monoclinic ordered Hf0.25Zr0.5Ti0.25O2 in Cm, #8, at 8 GPa | DFT-PBE | lattice parameter along the a axis 10.96 Å | lattice parameter b 3.939 Å | c 7.854 Å | ρ 5.633 g/cc | mean nearest-neighbour distance 1.994 Å | smallest first-neighbour distance of hafnium 2.017 Å
cubic LiLaHfTiO6 in F-43m, #216, at 10 GPa | DFT (LDA) | computed electronic band gap 2.43 eV
MnCo in Pm-3m | SCAN | magnetic moment per atom 2.06 μB per atom
trigonal ordered GaP0.5Sb0.5 in P3m1, #156, at 3 GPa | DFT (r2SCAN) | density of states within about 0.2 eV of the Fermi energy 0.016 states/eV per atom
tetragonal Au4NCl in I-4m2, #119, at 4 GPa | DFT (LDA) | atomic volume 17.0 Å3/atom
NiAg3 in Pm-3m | EAM (force field) | bulk modulus B0 118 GPa
rhombohedral ordered ZnSn0.5Ge0.5O3 in R3, #146 | MACE-MPA-0 (machine-learned potential) | formation energy per atom -1.67 eV/atom
tetragonal ordered SrZr0.5Ti0.5O3 in P4/mmm, #123, at 10 GPa | DFT-PBE | lattice parameter along the a axis 5.622 Å | c 4.009 Å | ρ 5.379 g/cc | mean nearest-neighbour distance 2.126 Å | smallest first-neighbour distance of zirconium 2.004 Å | maximum first-shell bond length around zirconium 2.050 Å
WTeO6 in P21/c | PBE0@PBE | computed Eg (direct) 4.160 eV
orthorhombic Ti2NbVO8 in Cmm2, #35, at 6 GPa | DFT-PBEsol | density of states within about 0.4 eV of the Fermi energy 0.390 states/eV per atom | spin polarization ratio near the Fermi energy 72.26 % | highest spin moment of any atom 1.113 Bohr magnetons
CuNi2S4 in Fd-3m | DFT (r2SCAN) | computed electronic band gap 0.00 eV
orthorhombic Ni3Ag3GaBi in Pmm2, #25, at 10 GPa | DFT-PBE | density of states within about 0.2 eV of the Fermi energy 0.597 states/eV per atom
AlB3N4 in P-6m2 | PBE+D3(BJ) | computed Eg (direct) 2.979 eV
tetragonal BaSrOSe in P4/mmm, #123 | MS2 (remark: doubtful: it includes the strain energy of another functional's geometry) | formation energy per atom -2.12 eV/atom
orthorhombic ordered Mg0.5Zn0.5O in Cmmm, #65, -0.8% biaxial strain in the (001) plane | vdW-DF-cx+U | computed electronic band gap 2.40 eV [expt.: Mg0.5Zn0.5O (alloy, P63mc): band gap = 4.5 eV (film)]
orthorhombic Cs2CoSe2 in Ibam, #72 | DFT-PBEsol (remark: not the ground state) | atomic volume 33.4 Å3/atom